Simulation summary

r²SCAN+rVV10 gives Rb2NaRhF6 in Fm-3m, No. 225 a mass per unit volume of 4.60 g/cc, a decomposition energy (negative if stable) of -78 meV/atom and a cohesion energy of 4.09 eV atom⁻¹. As measured, it has a density of 4.42 g/cm³ (elpasolite, powder).

DFT-LDA predicts that Ti2VAu in P42/mmc, No. 131 has a net spin moment of 0.00 μB per atom.

PBEsol, quasi-harmonic to first order gives ErS in Fm-3m a mean linear CTE (300–1000 K, PBEsol) of 11.6 10⁻⁶/K, an orientationally averaged linear TEC α at room temperature (GGA-PBEsol) of 10.8 10⁻⁶/K, a mode-averaged Grüneisen parameter at room temperature calculated with the PBEsol functional of 1.82 and an α_V B_T (300 K, PBEsol) of 3.57 MPa/K.

r2SCAN meta-GGA gives MoPt2-type VPt2 a formation energy from the elements of -0.60 eV atom⁻¹. Measurements on it find a formation enthalpy of -111.6 kJ/mol, or -0.3856 eV/atom (direct synthesis calorimetry at 1473 K).

r2SCAN meta-GGA predicts that LaRuRhP2 in I-4m2, No. 119 has a mass per unit volume of 7.51 g/cc, a decomposition energy (negative if stable) of 5 meV/atom, a cohesion energy of 5.68 eV atom⁻¹ and a total DOS at the Fermi energy of 0.35 per eV per atom.

r²SCAN+rVV10 predicts that TlGeBrCl2 in Cm, No. 8 has a mass per unit volume of 4.58 g/cc, a decomposition energy (negative if stable) of 47 meV/atom and a cohesion energy of 3.04 eV atom⁻¹.

anisotropic Eliashberg theory in PBEsol predicts that LiC in Cmcm, No. 63 has an anisotropic Eliashberg T_c of 10.2 K.

r²SCAN+rVV10 gives Li2Ca2S3 in R-3m, No. 166 a computed direct gap E_g^dir of 4.05 eV.

HSE06 hybrid DFT gives silicon arsenide in P63/mmc, No. 194 a computed direct gap E_g^dir of 2.23 eV. As measured, SiAs (C2/m) has a band gap of 1.45 eV (powder, diffuse reflectance).

r2SCAN meta-GGA predicts that CdTiO3 in R3c has a shear modulus of 67 GPa and a modulus of elasticity of 176 GPa. When CdTiO3 (perovskite, Pnma) is measured, the shear modulus is 98 GPa (isotropic aggregate).

r²SCAN+rVV10 predicts that Au2Ga5Sb in P-3m1, No. 164 has a cell volume per atom of 21.6 A^3/atom.

r2SCAN meta-GGA gives LiAlSiS4 in I-4, No. 82 a total (electronic + ionic) dielectric constant of 6.6.

r2SCAN meta-GGA predicts that thallium bismuth sulfide in R-3m, No. 166 has a net spin moment of 0.00 μB per atom.

r²SCAN+D4 predicts that Li4AlH3O2 in R-3m has a mass per unit volume of 1.89 g/cc and a decomposition energy (negative if stable) of 6 meV/atom.

r2SCAN meta-GGA predicts that Zr5Sn in Cmmm, No. 65 has a formation energy from the elements of -0.25 eV atom⁻¹.

DFT (PBEsol) predicts that BaSbTe2 in P4/mmm, No. 123 (wavelength: 532, thickness: 10) has a minimum ħω_p over polarizations of 5.26 eV, a R(532 nm) of 56 %, a quasi-static Q_LSPR (−ε_1/ε_2) at 532 nm of 0.54, a CIELAB lightness of 81, a color coordinate a* of 2 and a b* component in CIE L*a*b* color space of 11.

r2SCAN meta-GGA predicts that La2ThO4F2 in P-3m1 has a highest zone-centre vibrational wavenumber excluding the longitudinal-optical (LO) shift of 541 cm-1, a dS/dΩ of the strongest Raman line within 120–400 cm⁻¹ of 65.8 10⁻⁹ per cm and steradian, a total Raman scattering efficiency in the 120–400 cm⁻¹ range (excluding LO modes) of 146.1 10⁻⁹ per cm and steradian and a fraction of the full spectrum's integrated Raman intensity due to the strongest line from 120 to 400 cm⁻¹ of 16 %.

r2SCAN meta-GGA predicts that NiRhBe2 in Fm-3m, No. 225 has a room-temperature resistivity of 3.8 μΩ-cm.

r²SCAN+rVV10 predicts that LiAgBr2 in P-4m2, No. 115 has a cell volume per atom of 26.9 A^3/atom.

r²SCAN+rVV10 with independent particles and G0W0's gap predicts that thorium tritelluride in P21/m, No. 11 has an electronic contribution to the relative permittivity at the independent-particle level of 9.60.

r2SCAN meta-GGA gives MgAu2O4 in I41/a, No. 88 a mass per unit volume of 9.66 g/cc and a cohesion energy of 3.81 eV atom⁻¹.

r2SCAN meta-GGA gives KY(TeO3)2 in P21/c a mass per unit volume of 4.62 g/cc, a decomposition energy (negative if stable) of 23 meV/atom and a cohesion energy of 4.67 eV atom⁻¹.

r²SCAN+rVV10 gives barium hexafluoroplumbate in Cmme, No. 67 a formation energy from the elements of -2.99 eV atom⁻¹.

G₀W₀@r²SCAN (with r²SCAN's spin-orbit coupling added) predicts that alpha-niobium oxyphosphate has a computed direct bandgap E_g,dir (G0W0 with SOC) of 5.96 eV and a computed energy difference between the lowest direct and fundamental quasiparticle gaps (G₀W₀ including spin–orbit coupling) of 0.26 eV.